r2SCAN meta-GGA run on BaTa2O6 [P-31m], (0001) surface (remark: about 2.6 eV more on a face of like energy) finished: EA (semi-local DFT) = -0.20 eV, semilocal IP = 4.68 eV
r2SCAN meta-GGA run on orthorhombic Ba₈Sr₈PbTi₁₅O₄₈ (001) [Imm2] finished: surface energy γ = 1.03 J/m²
r2SCAN meta-GGA run on orthorhombic Pd₂Au₅Zn [Pbam] finished: enthalpy of formation = -0.20 eV/atom
r2SCAN meta-GGA run on monoclinic Mg₅Al₇O₁₆ [P2/m] finished: density ρ = 3.49 g/cc, energy above the convex hull of competing phases = 56 meV per atom, crystal binding energy relative to isolated atoms = 5.94 eV/atom, DOS(E_F) = 0.22 per eV per atom
r2SCAN meta-GGA run on monoclinic CePd₃As₂ [C2/m] finished: volume = 18.4 A^3/atom; vs measured: volume = 18.14 Å³/atom (diffraction)
r2SCAN meta-GGA run on Gd3Cu3Sb4 [I-43d], anion: Sb finished: reaction energy for hydrolysis to SbH₃ = -1.16 eV per H₂O
derived from HSE06, and from the study of doping limits (r2SCAN, against HSE06's band edges) run on Mg3HgTe4 [I-42m] finished: width of the Fermi-level window between the doping limits = 1.73 eV
DD-r2SCANH with spin-orbit coupling run on trigonal Ta₃SeI₃Br₄ [P3m1] finished: calculated band gap = 1.71 eV
r2SCAN meta-GGA run on L21 Co₂FeSi finished: largest site-resolved magnetic moment = 3.10 μ_B, magnetisation μ_0M = 1.59 T, abs(P(E_F)) = 71 %, ferromagnetic stabilization energy relative to the lowest competing magnetic order = 185 meV per magnetic atom; vs measured: ordered moment = 2.6 μB (L2_1 full Heusler, for Fe, 300 K, XMCD at L2), saturation magnetisation = 1.546 T (bulk)
r2SCAN meta-GGA run on tetragonal AgAu₅Al (113) [P4/mmm] finished: E_vac − E_F = 4.82 eV
r2SCAN+rVV10 run on orthorhombic Y₂OsC₂ [Pnma] finished: G = 81 GPa, E-modulus = 205 GPa
r2SCAN meta-GGA run on triclinic MgSc₆S₈ (12̄0) [P1̄] finished: E_vac − E_F = 3.02 eV
r2SCAN meta-GGA run on tetragonal Mn₃Fe [P4/mmm] finished: density ρ = 7.00 g/cc, energy above the convex hull of competing phases = 49 meV per atom, crystal binding energy relative to isolated atoms = 3.54 eV/atom, DOS(E_F) = 0.44 per eV per atom
r2SCAN meta-GGA run on tetragonal MgAl₂Te₄ (100) [I4̄] finished: valence band maximum below the vacuum level = 5.63 eV
r2SCAN meta-GGA run on orthorhombic BaCa₂Sn₂O₇ [Cmc2₁] finished: density ρ = 5.66 g/cc, energy above the convex hull of competing phases = 55 meV per atom, crystal binding energy relative to isolated atoms = 5.28 eV/atom
r2SCANh run on PrY7Ta24N48 [Cm] (remark: 4f levels left out) finished: calculated band gap = 1.40 eV
band alignment (HSE06, as a correction to r2SCAN) run on tetragonal Zr₃TiO₈ (001) [I4̄2m] (remark: about 0.5 eV more on a face of like energy) finished: barrier height for electron injection from GaAs (HSE06) = 0.44 eV, lower of the electron and hole barriers from GaAs (HSE06, most stable facet) = 0.44 eV
r2SCAN, quasi-harmonic to first order run on clinopyroxene CaZnGe2O6 [C2/c] finished: α_V/3 at 300 K (r2SCAN) = 10.1 10⁻⁶/K, r²SCAN mean coefficient of linear thermal expansion (CLTE) between 300 and 1000 K = 11.5 10⁻⁶/K, r2SCAN Grüneisen parameter γ at 300 K = 1.18, isochoric temperature derivative of pressure at 300 K from r2SCAN = 3.07 MPa/K
r2SCAN (on a learned potential's structures, which DFT didn't relax again where its forces were small, with any size correction from that potential's own relaxations) run on cubic La₃In₅O₁₂ [Ia3̄d] finished: diffusion barrier of interstitial copper along the most favourable path = 0.771 eV
r2SCAN meta-GGA run on orthorhombic MgNiIr [Imma] finished: density ρ = 10.54 g/cc, energy above the convex hull of competing phases = 15 meV per atom, crystal binding energy relative to isolated atoms = 4.77 eV/atom, DOS(E_F) = 0.68 per eV per atom
r2SCAN meta-GGA run on orthorhombic BaAl₂O₄ (101) [P2₁2₁2₁] finished: surface energy γ = 1.35 J/m²
HSE06+D3 run on monoclinic (NSF₃)₁₅(NSeF₃) [Cm] finished: net magnetic moment μ = 0.00 μB/atom
r2SCAN+U run on 2H-BaNiO₃ finished: incompressibility = 99 GPa
HSEsol run on tetragonal KAg₂SbS₄ [I4̄2m] finished: volume = 24.8 A^3/atom; vs measured: volume = 25.01 Å³/atom (diffraction)
r2SCANh run on triclinic Be₈Cd₈Sn₁₆SbP₃₁ [P1] finished: bandgap calculated with spin–orbit coupling (SOC) = 1.51 eV, density ρ = 4.53 g/cc, energy above the convex hull of competing phases = 38 meV per atom
r2SCAN+D4 run on orthorhombic S₈O [Pca2₁] finished: volume = 23.7 A^3/atom; vs measured: volume = 23.66 Å³/atom (diffraction)
DFT (PBEsol) run on monoclinic CuSn₂As₃ [Cc] finished: volume = 25.3 A^3/atom
r2SCAN+rVV10 run on monoclinic GeS₂ [C2/c] finished: shallow-donor binding energy in the hydrogenic effective-mass approximation = 135.8 meV, a_B* of a hydrogen-like donor = 6.2 Å, total (electronic + ionic) dielectric constant ε_0 for screening of a point charge = 8.6
r2SCAN meta-GGA run on orthorhombic LaZn₃As₃ [Pnma] finished: density ρ = 6.22 g/cc, energy above the convex hull of competing phases = -37 meV per atom, crystal binding energy relative to isolated atoms = 3.14 eV/atom
r2SCAN+rVV10 run on hexagonal Th₃MgBi₅ [P6₃/mcm], elements: Bi and Mg finished: lowest E_f(Bi_Mg + Mg_Bi) = 2.71 eV
an optimally tuned hybrid with spin-orbit coupling run on orthorhombic Cd₂ZnSe₃ [Imm2] finished: calculated band gap = 2.05 eV; vs measured: Cd2ZnSe3 (alloy, P63mc): band gap = 1.99 eV (295 K, photoluminescence)
DFT (PBEsol) run on Zr5NiSb3 [P63/mcm], (11-20) surface, no spin finished: surface energy γ = 1.57 J/m²